[hybrid DFT (HSE06)] MgV2O5 (Cmcm, orthorhombic): formation energy = -2.7 eV/atom
[r2SCAN+rVV10] Tl3SbS3 (R3m, rhombohedral): formation energy = -0.4 eV/atom
[vdW-DF3-opt2] Sc3AsTe2 (C2/m): formation energy = -1.3 eV/atom
[hybrid DFT (HSE06)] Ca2TiSnSi2O10 (P-1, triclinic): formation energy = -2.9 eV/atom
[hybrid DFT (HSE06)] Lu2O3 (Ia-3): formation energy = -3.7 eV/atom; vs expt.: formation enthalpy -1877 kJ/mol (powder, 298.15 K, assessed combustion calorimetry)
[DFT (r2SCAN)] ZnIn2SnAs4 (I-42m, tetragonal): formation energy = -0.3 eV/atom
[DFT (r2SCAN)] UNi2Sn2 (I4/mmm, tetragonal): formation energy = -0.2 eV/atom
[r2SCAN+U] Ba5Y8Mn4O21 (I4/m, tetragonal): formation energy = -3.3 eV/atom